Simulation summary

Calculations on cubic perovskite cesium strontium fluoride with GGA-PBE yield a cell parameter a of 4.829 angstrom, a volumetric mass density of 4.093 g/cm^3, a mean NN distance of 2.614 angstrom and an average nearest-neighbor distance around Sr (CN = 6) of 2.414 angstrom. When it is measured, a = 4.75 Å.
Calculations on MgCdZnCuO4 (space group Pm) with r²SCAN (remark: doubtful: it includes the strain energy of another functional's geometry) yield a ΔEf of -1.49 eV atom⁻¹.
With GGA-PBE, we obtain for the (010) surface of Ta2VCN2 (space group Amm2) (18.1 Å film) a WF of 4.25 eV.
Calculations on BAlP2 (space group P3m1) with GGA-PBE yield a cell parameter a of 3.520 angstrom and a unit-cell parameter c of 6.018 angstrom.
Calculations on a (110)-oriented surface of ordered W0.5Mo0.5Si2 (space group Cmme) (thickness t = 7.8 Å) with GGA-PBEsol yield a WF of 4.88 eV.
With r2SCAN+D3(BJ), we obtain for 24H-cadmium(II) iodide (space group P3m1) an electron effective mass m* of 0.72 m_0.
Calculations on a (001)-oriented surface of rocksalt cesium iodide (thickness t = 3.8 Å) with HSE yield an ionization energy of 6.03 eV. Experimentally, CsI (Pm-3m) has an ionisation energy of 6.45 eV (photoelectric threshold).
Calculations on a (010)-oriented surface of Si3Ge2Sn (space group Imm2) (H-passivated thin film, t = 8.1 Å) with MS2 (remark: doubtful: it includes the strain energy of another functional's geometry) yield an E_surf with the bulk solid and H2 molecules as reference states of 0.130 J/m^2.
Calculations on PbSnAl2Y4Si4 (space group P-1) with GGA-PBEsol yield a volumetric mass density of 5.603 g/cm^3, a mean NN distance of 2.768 angstrom, a cell parameter a of 5.473 angstrom, a b lattice parameter of 7.271 angstrom, a unit-cell parameter c of 7.283 angstrom and an average nearest-neighbor distance around Sn (CN = 12) of 3.098 angstrom.
Calculations on a neutral vacancy on the tin sublattice in SnZnSe2 (tin zinc selenide) (space group R3m) (28-atom supercell, referenced to the pure elements) with PBE+D3(BJ) yield a defect formation enthalpy ΔHf of 1.74 eV.
With GGA-PBE, we obtain for indium at the gallium position in GaSb (gallium antimonide) (site fraction 1/16) a substitution energy E_sub of 0.17 eV.
With SevenNet-0 (machine-learned potential), we obtain for A15 BiNb3 an aggregate compressional wave velocity VP of 3.950 km/s, a polycrystalline shear wave velocity of 1.679 km/s and a Debye temperature ΘD from the average sound velocity of 209.3 K.